{"formula": "breithauptite (NiSb)", "case": "elements: metals", "xc": "PBEsol", "remark": "another defect is cheaper", "energy cost of the most favourable interchange of two atoms of different species [eV]": 4.49}
{"formula": "CuGaSiSe4", "sg": "I-4", "case": "As on Se's site", "xc": "the study of a defect (r2SCAN, against HSE06's band edges)", "dopant E_form (mid-gap Fermi level) [eV]": 0.62}
{"formula": "Al2In2Sc6Y2Ba2O3", "sg": "I4/mmm", "xc": "r2SCAN", "incompressibility [GPa]": 49}
{"formula": "Ba23Sr6NiO30", "sg": "P1", "xc": "PBE0", "E_f [eV atom⁻¹]": -2.56}
{"formula": "BeSrBa2O4", "sg": "C2/c", "xc": "r2SCAN+rVV10", "volume per atom [Å^3/atom]": 16.4}
{"formula": "Sc10Cu4Tl5S20", "sg": "Cmcm", "xc": "r2SCAN+rVV10", "incompressibility [GPa]": 67}
{"formula": "HfSm2N3", "sg": "P21/m", "xc": "r2SCAN", "remark": "4f moments left out", "total magnetic moment per atom [Bohr magnetons per atom]": 0.00}
{"formula": "MoLi2O4", "sg": "R-3", "xc": "r2SCAN+U", "E_f [eV atom⁻¹]": -2.24, "lab value": "formation enthalpy -363.36 kcal/mol (298 K)"}
{"formula": "ZnCu4Pt3", "sg": "P63/mmc", "xc": "r2SCAN", "total magnetic moment per atom [Bohr magnetons per atom]": 0.00}
{"formula": "WLaSbO6", "sg": "Pca21", "xc": "r2SCAN", "calculated bandgap energy [eV]": 3.34}
{"formula": "V2Ge2C", "sg": "P63/mmc", "xc": "r2SCAN", "volume per atom [Å^3/atom]": 13.1}
{"formula": "Nb3IrCr2O12", "sg": "I41md", "xc": "r2SCAN+U", "total magnetic moment per atom [Bohr magnetons per atom]": 0.00}
{"formula": "Ti7PdSr16O32", "sg": "P4/mmm", "xc": "r2SCANh", "calculated bandgap energy [eV]": 2.59}
{"formula": "Ta2Ti4Sr4NaKN12", "sg": "P4/nmm", "xc": "r2SCAN", "E_f [eV atom⁻¹]": -1.41}
{"formula": "MgLi4As2", "sg": "R-3m", "xc": "HSE06+D3", "calculated minimum direct band gap [eV]": 1.89, "calculated fundamental gap including spin–orbit effects [eV]": 0.96, "density ρ [g/cm^3]": 3.23, "formation energy with respect to competing phases [meV per atom]": 45}
{"formula": "Zr8Rh4PdCu3Sn8", "sg": "P-4", "xc": "r2SCAN", "incompressibility [GPa]": 127}
{"formula": "Y2Si2O7", "sg": "Pnma", "xc": "HSE06", "calculated bandgap energy [eV]": 7.02}
{"formula": "Be2Zr2I", "sg": "P63/mmc", "xc": "r2SCAN", "calculated bandgap energy [eV]": 0.00}
{"formula": "Ge2AsTe3", "sg": "Immm", "xc": "r2SCAN+rVV10", "total magnetic moment per atom [Bohr magnetons per atom]": 0.00}
{"formula": "GaTi4C3Sb", "sg": "R3m", "xc": "r2SCAN, for its lowest face", "γs [J/m²]": 0.49, "electron work function [eV]": 4.55}
{"formula": "(01-11) Al3PdNi surface", "sg": "P3m1", "xc": "the study of adsorption in HSE06+D4 (starting from r2SCAN's structures)", "E_ads of CO (HSE06+D4) [eV]": -1.59}
{"formula": "Mg2Ga2Se3S2", "sg": "P-3m1", "case": "pH: 7", "xc": "a Pourbaix diagram (r2SCAN+D3, with tabulated energies of ions and oxides)", "Pourbaix decomposition energy at pH 7 and 1.23 V [eV atom⁻¹]": 4.06, "fraction of non-O, non-H atoms dissolved or released as gas at pH 7 and 1.23 V [%]": 78, "volume of oxygen-bearing solid decomposition products relative to the original volume at 1.23 V and pH 7": 0.3}
{"formula": "MnCo4Al5", "sg": "P4/m", "xc": "r2SCAN", "calculated bandgap energy [eV]": 0.00}
{"formula": "(3 1 0) beta-Ta surface", "sg": "P42/mnm", "xc": "r2SCAN", "surface energy γ [J/m²]": 2.79, "lab value": "Ta (bcc, Im-3m): mean surface energy 2.9 J/m² (value for 0 K)"}
{"formula": "ReHfCsN4", "sg": "R-3m", "xc": "r2SCAN+rVV10", "shear modulus μ [GPa]": 21, "Young's modulus of elasticity [GPa]": 54}
{"formula": "Pt3NiCdO8", "sg": "R-3m", "xc": "r2SCAN+U", "largest atomic magnetic moment [Bohr magnetons]": 1.70, "net magnetization [T]": 0.00, "energy of the lowest non-ferromagnetic order relative to the ferromagnetic state [meV per magnetic atom]": -9}
{"formula": "Al2GaZr", "sg": "I4/mmm", "xc": "RPA on RPBE's orbitals, for r2SCAN's lowest face", "RPA surface energy [J/m²]": 1.65}
{"formula": "β-InSe", "sg": "P63/mmc", "xc": "r2SCAN+rVV10", "shear modulus μ [GPa]": 15, "Young's modulus of elasticity [GPa]": 38}
{"formula": "Ba2GeO4", "sg": "C2/m", "xc": "r2SCAN", "shear modulus μ [GPa]": 26, "Young's modulus of elasticity [GPa]": 71}
{"formula": "Rh3Mg2Sc", "sg": "P-3m1", "xc": "r2SCAN", "density ρ [g/cm^3]": 7.28, "formation energy with respect to competing phases [meV per atom]": -7, "cohesion energy [eV atom⁻¹]": 4.69, "Fermi-level density of states [per eV per atom]": 0.40}
{"formula": "HfY2N3", "sg": "C2/m", "xc": "r2SCAN", "E_surf for the lowest-energy termination of the most easily formed face [J/m²]": 1.31, "Φ (lowest-energy face, lowest-energy termination) [eV]": 1.58}
{"formula": "Zn3CoSe4", "sg": "Pmc21", "xc": "HSE06", "calculated minimum direct band gap [eV]": 2.78, "calculated fundamental gap including spin–orbit effects [eV]": 2.77}